Simulation summary

[DFT (r2SCAN)] OsSi4P4 [P1], +3% uniaxial strain along [010], other dimensions held: total (electronic + ionic) dielectric constant = 16.3
[hybrid DFT (HSE06)] 2H-AlP, at 6 GPa: calculated direct band gap = 3.458 eV [experimental value: AlP (phase not stated) at ambient pressure: smallest direct gap 3.62 eV (77 K)]
[r2SCAN+D3(BJ)-ATM] Ca4SOF4 [C2/m] (remark: doubtful: it includes the strain energy of another functional's geometry): ΔHf = -3.62 eV per atom
[WC] GaAl2P3 [P3m1], -0.8% uniaxial strain along [0001]: calculated energy gap = 1.40 eV
[PET-OMat-S (machine-learned potential)] Sn2Pb5Si [R3m] (remark: doubtful: the cell and its end members may not have kept one structure): E_mix (ref. SnSi3 and SnPb3, both R3m) = 73.79 meV atom⁻¹
[hybrid DFT (HSE06)] SrSn2S3 [I4/mmm] (remark: doubtful): calculated direct band gap = 0.522 eV
[SevenNet-0 (machine-learned potential)] KHCl2 [I4/mcm]: ΔHf = -1.31 eV per atom
[DFT-PBEsol] Rh2Ni3 [Immm], biaxially strained by -1.5% in the (100) plane (remark: doubtful: two programs disagree under PBEsol): net magnetization = 0.00 μ_B/atom
[r2SCAN-L] HfGe2 [P6222]: cell volume per atom = 17.7 Å^3/atom [experimental value: HfGe2 (Cmcm): volume 18.03 Å³/atom (diffraction)]
[HSE06+D3] Ga2PbBr6 [R3], biaxially strained by -3% in the (0001) plane: a = 6.787 Å, lattice constant c = 22.96 Å, crystal density = 4.492 g/cm3, ⟨dNN⟩ = 2.464 Å, min. Pb–1NN distance = 3.068 Å, longest Pb–neighbour distance in the first coordination sphere = 3.069 Å
[r2SCAN+SOC] Ag2AuGaF6 [C2/m]: ΔHf = -1.79 eV per atom
[DFT-PBEsol] K2InBiIBr5 [P1]: lowest Γ-point phonon frequency excluding acoustic modes (imaginary reported as negative) = 31.39 cm-1, ε∞ (isotropic average) = 5.127, static refractive index n(0) averaged over directions = 2.264
[optB86b-vdW] Hf3Co2Cu [P4/mmm]: calculated energy gap = 0.00 eV
[MACE-MPA-0 (machine-learned potential)] Pb2Ge3C [Cm], at 4 GPa: lowest Γ-point phonon frequency excluding acoustic modes (imaginary reported as negative) = 38.36 cm-1
[AM05] ordered CdSe0.25Te0.75 [Amm2] (remark: doubtful: it includes the strain energy of another functional's geometry): ΔHf = -0.44 eV per atom
[BLYP] Co2NiSn4 [R-3m], lattice fixed to that of Co2AgSn4: mean density of states in a window of roughly ±0.2 eV centred on EF = 0.900 states/eV per atom
[DFT-PBEsol] Ca2V2O7 [P-1], biaxially strained by -1% in the (001) plane: strain-induced change in total energy = 1.387 meV atom⁻¹, average of the two in-plane principal stresses (tension taken as positive) = -1.714 GPa
[MACE-MPA-0 (machine-learned potential)] KPd2H [Fd-3m]: bulk modulus = 61 GPa
[DFT (LDA)] ordered Ba0.5Ca0.5Si2 [P-3m1]: mean density of states in a window of roughly ±0.2 eV centred on EF = 0.287 states/eV per atom
[RPA@r2SCAN] KRb2P [Fm-3m] (remark: doubtful: it includes the strain energy of another functional's geometry): ΔHf = -0.22 eV per atom
[r2SCAN+rVV10] NaBe4P3 [R-3m]: directional harmonic mean hole mass ⟨1/mh*⟩⁻¹ = 0.435 m_0
[DFT (r2SCAN)] NaBiSn2O6 [R3]: ΔHf = -1.70 eV per atom
[r2SCAN-L] Ni2HfAs2 [P-3m1]: cell volume per atom = 16.0 Å^3/atom
[DFT (r2SCAN)] PbMn2O6 [P-31m] (remark: not the ground state): net magnetization = 0.67 μ_B/atom
[DFT-PBEsol] CdZn4S3Te2 [Imm2]: me* = 0.11 m_0
[hybrid DFT (HSE06)] NbMo3Pd8 [C2/m]: calculated energy gap = 0.00 eV
[HISS] Mg2ZrIn [P4/mmm] (remark: doubtful): mean Fermi velocity ⟨vF⟩ = 5.388 10⁵ m/s
[PBEsol+DMFT] Heusler Co2MnGa, +1.5% strain applied along the [111] axis: calculated energy gap = 0.00 eV [experimental value: unstrained Co2MnGa (L2_1 full Heusler, Fm-3m): band gap 0 eV (metallic, no gap)]
[CHGNet 0.3.0 (machine-learned potential)] Y2Ru2GeSi [P4mm], at 4 GPa: lowest Γ-point phonon frequency excluding acoustic modes (imaginary reported as negative) = 68.98 cm-1
[DFT-PBEsol] Ta3C2 [P4/mbm]: mean density of states in a window of roughly ±0.4 eV centred on EF = 0.407 states/eV per atom, shear modulus (VRH average) = 157.2 GPa, Hill-averaged Young's modulus = 402.4 GPa, C11 = 509.0 GPa, C12 = 220.1 GPa, C13 = 196.7 GPa
[r2SCAN+rVV10+SOC] Mo4W5 [P-3m1], applied [1-100]–[0001] shear of +3%: mean density of states in a window of roughly ±0.2 eV centred on EF = 0.464 states/eV per atom, strain-induced change in total energy = 6.695 meV atom⁻¹, σ_shear = 4.690 GPa
[HSEsol+SOC] La3FeBi [R3m]: mean density of states in a window of roughly ±0.4 eV centred on EF = 0.614 states/eV per atom